Simulation summary

compound	space group	case	theory	remark	result	observed
(100) LiMnAs surface	P4/nmm	7.6-Å-thick slab	GGA-PBEsol	not the ground state	surface energy σ 0.88 J m-2	-
CoNi₃Si₈	P4/mmm	neutral point defect Vac_Ni (site 1 of 2), relative to the pure elements, supercell of 48 atoms	DFT-LDA	-	energy of formation 2.67 eV	-
SiO₂	P6₃22	point defect Bi_Si, site fraction 1/12	GGA-PBE	-	lattice parameter a 5.150 Å; c lattice constant 8.834 Å; average distance from the dopant site to its 4 nearest neighbors 2.115 Å; relative change in volume per atom 3.958 %	-
paraelectric SbSI	-	neutral point defect Vac_S, supercell of 24 atoms	r²SCAN+rVV10	-	calculated largest gap near EF 1.708 eV; calculated HOMO-LUMO gap 1.708 eV	undoped SbSI (paraelectric orthorhombic Pnma): band gap 1.89 eV (single crystal, 300 K, optical absorption spectroscopy)
(112̄0) RhCo surface	P6̄m2	8.0-Å-thick slab	WC	-	electronic DOS in a window of about ±0.2 eV centered on the Fermi energy 1.477 states/eV per atom; spin polarization around the Fermi energy -28.52 %; largest atomic spin magnetic moment 2.057 μ_B	-
HgIn	R-3m	-	PET-OMat-S (machine-learned potential)	-	volume 27.0 Å³/atom	volume 24.25 Å³/atom (diffraction)
(001) In surface	I4̄3d	9.0-Å-thick slab	WC	-	E_vac − EF 3.85 eV	In (tetragonal, In type, I4/mmm): work function 4.08 eV
MnGa₄	Im3̄m	neutral point defect Ga_Mn, supercell of 30 atoms	GGA-PBE	-	electronic DOS in a window of about ±0.4 eV centered on the Fermi energy 0.400 states/eV per atom; spin polarization around the Fermi energy 7.68 %; total spin magnetic moment of the cell 2.017 μ_B; largest atomic spin magnetic moment 1.079 μ_B	-
Ge₂Sb₂Te₅	Cm	point defect Bi_Ge (site 2 of 2), site fraction 1/8	GGA-PBEsol	-	lattice parameter a 13.36 Å; unit-cell parameter b 6.074 Å; c lattice constant 9.438 Å; average distance from the dopant site to its 6 nearest neighbors 3.111 Å; relative change in volume per atom 1.195 %	-
Sc3In2N5	C2/m	(100) surface, 9.2 Å film	r2SCAN meta-GGA	-	E_vac − EF 5.21 eV	-
Mo₄S₆TeSe	-	isolated sheet	r2SCAN meta-GGA	-	mixing enthalpy ΔH_mix with respect to Mo₂S₃Se and Mo₂S₃Te in the same 2D structure 2.090 meV/atom	-
TaNbO₅	Pm	neutral point defect Vac_O (site 5 of 5), supercell of 28 atoms	WC	doubtful: the moment doesn't fit the electron count, so bands are partly filled on this k-mesh	total spin magnetic moment of the cell 0.989 μ_B; largest atomic spin magnetic moment 0.428 μ_B	-
(010) Zr₃WRu₂Si₃ surface	Amm2	11.9-Å-thick slab	PET-OMAD-S (machine-learned potential)	-	surface energy σ 2.52 J m-2	-
YTaO₄	I4̄m2	-	GGA-PBEsol	doubtful: it includes the strain energy of another functional's geometry	ΔEf -3.24 eV per atom	YTaO4 (M' monoclinic, P2/c): formation enthalpy -3.571 eV/atom (powder, 298 K, oxide melt solution calorimetry with literature oxide enthalpies)
ordered Cd₀.₅Zn₀.₅Te	P1	point defect Sb_Zn (site 2 of 2), site fraction 1/8	r2SCAN meta-GGA	-	energy of substitution 2.52 eV	-
ZnGeN2	P21/c	(010) surface, 12.7 Å film	GGA-PBEsol	-	E_vac − E_VBM 5.88 eV	-
(010) cementite-type Pd₃P surface	-	7.4-Å-thick slab	GGA-PBE	doubtful: it includes the strain energy of another functional's geometry	surface energy σ 1.15 J m-2	-
B6P	R-3m	Si substituting for B (next to 5 B and 1 P), 1 in 24	PBE+D3	doubtful: it includes the strain energy of another functional's geometry	energy of substitution 3.70 eV	-
WAl₅	P6₃22	point defect Ga_Al (site 2 of 3), site fraction 1/30	GGA-PBE	-	electronic DOS in a window of about ±0.4 eV centered on the Fermi energy 0.186 states/eV per atom	-
Pt2GeSi	P21/m	(010) surface, 5.5 Å film	GGA-PBEsol	doubtful: it includes the strain energy of another functional's geometry	surface energy σ 1.63 J m-2	-
SnGe₂SeTe₂	P3m1	-	GGA-PBE	-	θD from elastic constants 210.0 K	-
(112̄0) WC-type NbN surface	-	14.6-Å-thick slab	GGA-PBEsol	doubtful: it includes the strain energy of another functional's geometry	surface energy σ 3.36 J m-2	-
SrTl	P4/mmm	point defect K_Sr, +2.4% (001) epitaxial strain, dopant fraction 1/16	GGA-PBEsol	-	energy of substitution 1.02 eV	-
(110) D03 Fe₃Si surface	-	7.8-Å-thick slab	WC	-	net magnetic moment μ 1.50 Bohr magnetons per atom	-
YCI	-	isolated sheet	r2SCAN meta-GGA	-	E_vac − EF 4.36 eV	-
Bi2OS2	P4/nmm	-	PBE+D3(BJ)	-	volume 21.6 Å³/atom	-
GaCo	-	(110)-oriented slab, approx. thickness 12 Å, Hf instead of the outermost Ga	revPBE	-	E_vac − EF 3.64 eV	-
TaP	P-6m2	(11-20) surface, 6.6 Å film	DFT-LDA	doubtful: it includes the strain energy of another functional's geometry	surface energy σ 2.88 J m-2	-
Mg₂SnSiN₄	I4̄	-	PBE+D3(BJ)	-	calculated largest gap near EF 2.145 eV; calculated HOMO-LUMO gap 2.145 eV	-
half-Heusler ZrPdSn	-	-	GGA-PBEsol	-	volume 20.9 Å³/atom	volume 21.05 Å³/atom (diffraction)
CuGaSSe	Cc	(010) surface, 15.4 Å film	GGA-PBEsol	-	E_vac − E_VBM 5.19 eV	-
(100) Ru₅Ni surface	Pmn2₁	5.4-Å-thick slab	r²SCAN+rVV10	-	electronic DOS in a window of about ±0.2 eV centered on the Fermi energy 1.509 states/eV per atom	-